DFT results

beta-hafnium nitride chloride
functional: HSE06
computed minimum direct band gap: 3.64 eV
measured: smallest direct gap 4.0 eV (powder, optical spectroscopy)